First-principles data

[DFT-PBEsol] ScNbCN (P-6m2, No. 187): volume = 11.1 Å³/atom
[DFT-r2SCAN] IrRh3Al12 (Imm2, No. 44), sheared by +5.4% between the [100] and [001] axes: mean distance to the nearest neighbour = 2.491 Å, shortest distance from Rh to its first shell of neighbours = 2.428 Å, longest distance from Rh to its first shell of neighbours = 2.908 Å
[DFT-r2SCAN] Sn3In2Se6 (P-31m): formation energy = -0.47 eV/atom
[AM05] InAl3PAs3 (P3m1, No. 156): formation energy = -0.36 eV/atom
[DFT-r2SCAN] BaMoH6 (R-3m) (remark: doubtful: it relaxed to a cell whose proportions differ from the given one's by over 8%): formation energy = 0.09 eV/atom
[r2SCAN+D3(BJ)] AsPTe3 (C2/m, No. 12): lattice constant a = 19.93 Å, lattice constant b = 3.967 Å, lattice constant c = 6.899 Å, density = 5.992 g/cm³, mean distance to the nearest neighbour = 2.774 Å, β of the conventional cell = 96.67 °
[PET-OMat-S (machine-learned potential)] Nb2Pd (Fmmm, No. 69): formation energy = -0.21 eV/atom
[MACE-MPA-0 (machine-learned potential)] NiCo2CuAl4 (R-3m, No. 166): lowest optical phonon at the zone centre (negative if imaginary) = 109.4 cm⁻¹
[DFT-PBEsol] stannite-type copper cadmium tin selenide: volume = 24.1 Å³/atom; vs lab value: volume 24.26 Å³/atom (diffraction)
[DFT-r2SCAN] Mn2Co4AlGe (P4/mmm), +1.5% uniaxial strain along [001]: mean transverse strain = -0.480 %
[DFT-r2SCAN] MoIrRh3Ni3 (P-4m2, No. 115): calculated band gap = 0.00 eV
[DFT-PBEsol] Ti3NbMn4 (C2/m, No. 12): bulk modulus = 210 GPa
[DFT-PBEsol] LaBiCu2O4 (P-3m1, No. 164), constrained to the LaYCu2O4 lattice: elastic constant C44 = 0.22 GPa
[GFN1-xTB (tight binding)] HfZr3S3Se5 (Cm), at 2 GPa (remark: doubtful: it relaxed to a cell whose proportions differ from the given one's by over 8%): volume = 22.7 Å³/atom
[r2SCAN+rVV10] K2ZrTiO6 (Cm, No. 8): volume = 13.2 Å³/atom
[r2SCAN+SOC] Ti2Co3NiSiGe3 (P1, No. 1), uniaxial strain ∥ [100]: +2%: calculated band gap = 0.00 eV
[DFT (LDA)] Au2GeSe3 (Cmc2_1, No. 36), (100)-plane biaxial strain: +1.5%, cell clamped out of plane: hole mass (harmonic mean over directions) = 0.886 m_e
[DFT-r2SCAN] Al5PSb4 (I-4), at 4.5 GPa: volume = 25.7 Å³/atom
[DFT-r2SCAN] Cd2LaNi (Cmcm, No. 63): volume = 21.7 Å³/atom
[SevenNet-l3i5 (machine-learned potential)] LiLu2RuO6 (C2/m, No. 12): volume = 11.7 Å³/atom
[DFT-r2SCAN] Mg2GdPd (I4/mmm, No. 139): longitudinal speed of sound in a polycrystal = 3.482 km/s, transverse speed of sound in a polycrystal = 1.322 km/s, elastic Debye temperature = 162.8 K
[DD-r2SCANH] Rb2FeF5 (P4/mmm, No. 123), uniaxial strain ∥ [001]: +3%: net magnetic moment = 0.00 μB/atom
[TASK] MgPb2ZnSe4 (I-4, No. 82): hole mass (harmonic mean over directions) = 0.723 m_e
[DFT-HSE06] MnGaNO (Pca2_1, No. 29), constrained to the ZnGaNO lattice: calculated band gap = 1.70 eV
[MACE-MPA-0 (machine-learned potential)] FeNi5 (Pmmm), +1.12% shear strain between [001] and [010]: energy relative to the unstrained cell = 0.581 meV/atom, shear stress = 1.501 GPa
[DFT-HSE06] Sc2Ni2Se7 (Fd-3m, No. 227): calculated band gap = 0.00 eV
[DFT (LDA)] IrNiCu2Ag3 (Cm): density of states within about 0.2 eV of the Fermi level = 0.677 states/eV per atom
[optB86b-vdW] ZrCo5 (F-43m, No. 216): net magnetic moment = 1.08 μB/atom
[DFT-r2SCAN] Sr2CuSb2O8 (C2/m): volume = 17.1 Å³/atom
[MACE-MPA-0 (machine-learned potential)] LuLiO2 (P6_3/mmc, No. 194): formation energy = -3.07 eV/atom
[PET-OMat-S (machine-learned potential)] Ba2RuAu (R3m, No. 160): elastic constant C11 = 62.89 GPa, elastic constant C12 = 38.36 GPa, elastic constant C13 = 2.46 GPa, elastic constant C33 = 7.30 GPa, elastic constant C44 = -1.31 GPa
[DFT-r2SCAN] Nb2TaSiGe5 (C2, No. 5): mean distance from the Ta site to its 10 nearest neighbours = 2.781 Å